CsC3ON3 (P21/c): calculated and measured properties

Volume. Calculations give 17.85 Å³/atom with r2SCAN. Measurements give 18.08 Å³/atom (296 K, diffraction).